Simulation summary

When monoclinic monocalcium aluminate (P2_1/m, no. 11) is calculated with r2SCAN meta-GGA, the calculated energy gap is 5.70 eV.
When trigonal W2IrTe4I3 (P312, no. 149) is calculated with HSE06 hybrid DFT, the calculated energy gap is 1.30 eV.
When tetragonal Lu2TaO8As (I-4m2, no. 119) is calculated with HSE06 hybrid DFT, the calculated energy gap is 5.90 eV.
When RbFe2Cl2F5 (I4/mmm) is calculated with HSE06 hybrid DFT, the calculated energy gap is 3.36 eV.
When cubic Bi4Th3 (I-43d, no. 220) is calculated with HSE06 hybrid DFT, the calculated energy gap is 0.26 eV.
In experiments on GaLi3P2 (Cmce), the band gap is 2.18 eV (powder, UV-Vis reflectance). We ran r²SCAN+rVV10 on orthorhombic GaLi3P2 (Cmce, no. 64) and found that its calculated energy gap is 1.56 eV.
In experiments on ThNCl (P4/nmm), the band gap is 3.79 eV (UV-vis diffuse reflectance). When tetragonal thorium nitride chloride (P4/nmm, no. 129) is calculated with r2SCAN meta-GGA, the calculated energy gap is 2.82 eV.
We ran DD-r²SCANH with spin-orbit coupling on orthorhombic Sc2PbS4 (Pnma, no. 62) and found that its calculated energy gap is 2.35 eV.
We ran HSE06 hybrid DFT on TlCuW2O8 (P2) and found that its calculated energy gap is 0.70 eV.
When monoclinic CuNi2Sb2O10H4 (P2_1/c, no. 14) is calculated with HSE06 hybrid DFT, the calculated energy gap is 3.45 eV.
When tetragonal AgRbBr3 (I4/mmm, no. 139) (no spin) is calculated with HSEsol, the calculated energy gap is 0.00 eV.
When cubic RhBaAs (P2_13, no. 198) is calculated with HSE06 hybrid DFT, the calculated energy gap is 0.00 eV.
When Cs2PdCl4 (Immm) is calculated with HSEsol, the calculated energy gap is 3.57 eV.
When half-Heusler titanium cobalt antimonide (start: r²SCAN) is calculated with GW (G0W0 from r²SCAN), the calculated energy gap is 1.33 eV.
When rhombohedral ArBeB2O3F2 (R32, no. 155) is calculated with HSE06 hybrid DFT, the calculated energy gap is 9.22 eV.
We ran HSEsol on orthorhombic LaRb2Br5 (Pnma, no. 62) and found that its calculated energy gap is 5.38 eV.